{"formula": "Bi7Ta3O18", "sg": "P1", "xc": "HSE", "volume [Å^3/atom]": 14.8, "lab value": "volume 14.47 Å³/atom (293 K, diffraction)"}
{"formula": "Ce2MgCu2", "sg": "P4/mbm", "xc": "r²SCAN", "volume [Å^3/atom]": 23.4}
{"formula": "pseudocubic Si3P4", "sg": "P-43m", "xc": "r²SCAN", "volume [Å^3/atom]": 18.8}
{"formula": "Nb4Cu3", "sg": "P6/mmm", "xc": "r²SCAN", "volume [Å^3/atom]": 15.2}